First-principles data

GeSi3 (space group Pmma) (+2% uniaxial strain along [100]) was studied in GFN1-xTB (tight binding), where its V/N equals 22.7 A^3/atom. AlCo4Nb (space group F-43m, no. 216) (uniaxial [001] strain of -0.75%) was studied in HSE06, where its V/N equals 11.7 A^3/atom. Within PBEsol, Hf2GeN (space group P63/mmc) (-2.4% biaxial strain in the (0001) plane) is found to have a V/N of 14.6 A^3/atom. Experiment gives SiC (R3m) a volume of 10.35 Å³/atom (diffraction). Within PET-MAD-S 1.6+D3(BJ) (machine-learned potential), SiC (space group Cmmm) is found to have a V/N of 14.3 A^3/atom. Within r2SCAN, MgSe2 (space group C2/m, no. 12) (remark: doubtful: it relaxed to a cell whose proportions differ from the given one's by over 8%) is found to have a V/N of 24.7 A^3/atom. SnCuSbTe (space group R3m, no. 160) was studied in PET-MAD-S 1.6 (machine-learned potential), where its V/N equals 30.2 A^3/atom. When FeTe (P63/mmc) is measured, the volume is 17.67 Å³/atom (diffraction). FeTe (space group P63/mmc, no. 194) was studied in PET-OMat-S (machine-learned potential), where its V/N equals 19.1 A^3/atom. Experimentally, Sn2Ta (Fddd) has a volume of 22.04 Å³/atom (diffraction). Sn2Ta (space group I4/mcm, no. 140) was studied in r2SCAN, where its V/N equals 22.3 A^3/atom. AlZn2Ti3 (space group P4/mmm, no. 123) was studied in HSEsol, where its V/N equals 15.1 A^3/atom. Within PBEsol, LiPtIn2 (space group Fm-3m) is found to have a V/N of 17.3 A^3/atom. Within HSE06, Si5CGe4 (space group R3m, no. 160) (uniaxial [0001] strain of -1%) is found to have a V/N of 19.0 A^3/atom. HfThCl8 (space group I-4m2) was studied in r2SCAN, where its V/N equals 25.3 A^3/atom.